Simulation summary

compound & space group & functional & r2SCAN band gap with spin-orbit coupling [eV] & expt. \\
\hline
potassium trithiostannate (K$_2$SnS$_3$) & P$\bar{1}$ & r2SCAN + SOC & 2.78 & - \\
Na2TlGaBr4 & P2/m & r2SCAN + SOC & 2.86 & - \\
vanadium pentoxide (V$_2$O$_5$) & Pbam & r2SCAN + SOC & 1.66 & V2O5 (orthorhombic, Pmmn): band gap 2.24 eV (semiconducting state, below transition temperature) \\
Mg$_3$AsN & P4/mbm & r2SCAN + SOC & 1.96 & - \\
LaGeTe$_3$ & P2$_1$/c & r2SCAN + SOC & 0.91 & - \\
C18H14Cl2N2O2 & P-1 & r2SCAN + SOC & 3.43 & - \\
C$_{18}$H$_8$N$_2$ & P2$_1$/c & r2SCAN + SOC & 2.10 & - \\
Sr2CaMoO6 & C2/m & r2SCAN + SOC & 2.67 & Sr2CaMoO6 (P21/c): band gap 2.7 eV (powder, diffuse reflectance) \\